DFT results

| Compound | System | Method | V/N [Å³/atom] | experimental value |
|---|---|---|---|---|
| L12 Ni₃Ge | +1.6% uniaxial strain along [111] | PBE | 11.6 | - |
| ferroselite (iron diselenide) | - | PBEsol | 15.9 | volume 16.58 Å³/atom (diffraction) |